We ran GGA-PBEsol on CsO2Cl (space group Cmcm) and found that its computed band gap is 2.28 eV.
We ran GGA-PBEsol on Pb3STeSe (space group C2/m) and found that its computed band gap is 0.30 eV.
We ran r2SCAN+D3(BJ) on a sheet of HfSbS4 (space group C2/m) (1 layer) and found that its computed band gap is 0.00 eV.
When a (010)-oriented surface of Pt-Sn compound PtSn2 (space group P21/c) (6.6-Å-thick slab) is calculated with HSE06, the computed band gap is 0.00 eV.
We ran vdW-DF on the (100) surface of YBO2Se (space group Cmc21) (8.4 Å film) and found that its computed band gap is 2.57 eV. When bulk YBO2Se (Cmc21) is measured, the band gap is 3.45 eV (optical).
When Cs4Pb2Cl4I3Br (space group Amm2) is calculated with DD-r2SCANH (remark: doubtful: differences from other cells or methods may come from unequal k-meshes, smearings or other settings), the computed band gap is 4.36 eV.
When a (010)-oriented surface of Co-Ag-Al compound Co2Ag3Al3 (space group Cm) (4.3-Å-thick slab) is calculated with r²SCAN, the computed band gap is 0.00 eV.
When the (100) surface of Nb2CuSi2 (space group Immm) (12.8 Å film) is calculated with HSE06, the computed band gap is 0.00 eV.
When the (11-20) surface of AlSiCN (space group P3m1) (10.8 Å film) is calculated with HSEsol, the computed band gap is 2.91 eV.
When a (100)-oriented surface of Hg3Zn2Te5 (mercury zinc telluride) (space group C2) (10.0-Å-thick slab) is calculated with r²SCAN, the computed band gap is 1.52 eV.
We ran HSE06 on MgHg3S4 (magnesium mercury sulfide) (space group P-4m2) and found that its computed band gap is 1.13 eV.
When Hf2ZrNbS8 (hafnium zirconium niobium sulfide) (space group Pm) is calculated with rVV10, the computed band gap is 0.00 eV.
When the (110) surface of AgCuAl3 (space group I4mm) (4.0 Å film) is calculated with HSE06, the computed band gap is 0.00 eV.
When ScNbO4 (scandium niobium oxide) (space group I41/a) is calculated with DD-RSH-CAM, the computed band gap is 5.80 eV. As measured, ScNbO4 (monoclinic wolframite-type, P2/c) has a band gap of 4.8 eV (powder, UV-vis diffuse reflectance).
When Au4Mg2SiGeS6Se2 (space group Cm) is calculated with LDA, the computed band gap is 0.50 eV.
We ran HSE12s on a (11-20)-oriented surface of KCuTe (potassium copper telluride) (space group P63/mmc) (11.0-Å-thick slab) and found that its computed band gap is 2.28 eV.